CdCl2 [R-3m], +1% biaxial strain in the (0001) plane
functional: HSE06@PBE
calculated band gap: 4.64 eV
observed: unstrained CdCl2 (R-3m): band gap 6.4 eV (single crystal, near-normal-incidence reflectance)

BrIPb [F-43m], under 4 GPa pressure
functional: PBEsol+SOC
calculated band gap: 1.40 eV

MgO2Zn [P3m1], P3m1 configuration, 38% heteroatomic pairs
functional: HSE06@PBE
calculated band gap: 3.27 eV
observed: Mg0.5Zn0.5O (alloy): band gap 4.5 eV (film, metastable solid solution)

BiMn2O6Sr [I4mm], -3.6% uniaxial deformation along [100]
functional: r²SCAN+rVV10
calculated band gap: 0.00 eV

BaSrHf2O6 [P4/mmm], +3.6% shear strain between [110] and [001]
functional: HSE06@PBE
calculated band gap: 5.25 eV

AlInN3Y [Imm2], under 8 GPa pressure
functional: HSE06@PBE
calculated band gap: 2.70 eV

SnSi5C6 [P3m1], -3.6% biaxial strain in the (10-10) plane, other dimensions held
functional: HSE03
calculated band gap: 0.87 eV

C2Ge4PbSi5 [Cm]
functional: rSCAN
calculated band gap: 0.00 eV

GeSi [R-3m], +1% uniaxial deformation along [11-20]
functional: HSE03
calculated band gap: 0.80 eV
observed: Si0.5Ge0.5 (alloy, amorphous): optical gap 1.45 eV (film, hydrogenated a-Si,Ge:H, about 50 at.% Ge, glow discharge, Tauc plot)

NbS4Ti [P-6m2], strained +3.38% in shear between [11-20] and [1-100]
functional: r²SCAN+D3(BJ)
calculated band gap: 0.00 eV

NbO8Ti2Y [I-4], in the unit cell of YSi2NbO8
functional: PBEsol
calculated band gap: 2.70 eV

AgGaSSe [I2_12_12_1], (001) in-plane biaxial strain of -1%
functional: PBE0@PBE
calculated band gap: 2.52 eV
observed: AgGaSSe (alloy, I-42d): band gap 2.33 eV (nanostructure, UV-vis absorption edge extrapolation)

MgCdSSe [P3m1]
functional: HSE06@PBE
calculated band gap: 2.19 eV

O2Ti [Fd-3m], (001) in-plane biaxial strain of +2.4%
functional: PBE0
calculated band gap: 5.58 eV
observed: unstrained O2Ti (phase not stated): band gap 3.0 eV (bulk)

Bi2FeO6Sc [R3], (0001) in-plane biaxial strain of +0.75%
functional: HSE06
remark: not the ground state
calculated band gap: 3.50 eV

Bi2Sc2Se3Te3 [Cm]
functional: HSE03
calculated band gap: 0.67 eV

FeLiO4Sb [Pnma]
functional: PBEsol
remark: not the ground state
calculated band gap: 0.00 eV

S2W [P6_3/mmc], +4.5% uniaxial deformation along [1-100]
functional: r²SCAN+rVV10
calculated band gap: 0.89 eV
observed: unstrained S2W (P63/mmc): band gap 1.35 eV (indirect, bulk)

Ge3O6S [P2_1/m]
functional: mBJ
calculated band gap: 4.06 eV

CoPdSi2 [P2_1], under biaxial strain of +1% in the (001) plane, other dimensions fixed
functional: LAK
calculated band gap: 0.00 eV

Si-XII
functional: GFN1-xTB (tight binding)
remark: doubtful: so small a gap may close between the k-points
calculated band gap: 0.02 eV
observed: Si (α): band gap 1.1 eV

LaMn2NaO6 [P4/mmm], FM
functional: LDA
calculated band gap: 0.00 eV

AlSb [F-43m], -3.6% biaxial strain in the (001) plane
functional: GW (G0W0@PBE)
calculated band gap: 1.41 eV
observed: unstrained AlSb (zincblende, F-43m): band gap 1.62 eV

Cl6HgK2Sn [P4/mmm], in the unit cell of K2PbSnCl6
functional: PBE+SOC
calculated band gap: 0.00 eV

B2 BeNi, under biaxial strain of +1.6% in the (001) plane, other dimensions fixed
functional: PBE
calculated band gap: 0.00 eV

Hg2Zn4Se5Te [P3m1]
functional: PBEsol
calculated band gap: 0.00 eV

double perovskite O6Pb2SbSc
functional: HSE06
calculated band gap: 4.05 eV

CdF2 [P4_2/mnm]
functional: HSE06@PBE
calculated band gap: 4.82 eV
observed: CdF2 (cubic fluorite, Fm-3m): band gap 8.0 eV

Ga3InO6 [Cm], under 6 GPa pressure
functional: PBEsol
calculated band gap: 1.95 eV
observed: In0.5Ga1.5O3 (alloy, monoclinic beta-Ga2O3 type (dominant), C2/m): band gap 4.55 eV (film)

Tl3SbTe3 [R3m], +4.5% shear strain between [1-100] and [0001]
functional: PW91
calculated band gap: 0.49 eV

Al2GaInN4 [P-42m]
functional: RPBE
calculated band gap: 1.75 eV

CaO4SrV [I4mm], strained +4.5% in shear between [110] and [001]
functional: PBEsol
calculated band gap: 0.00 eV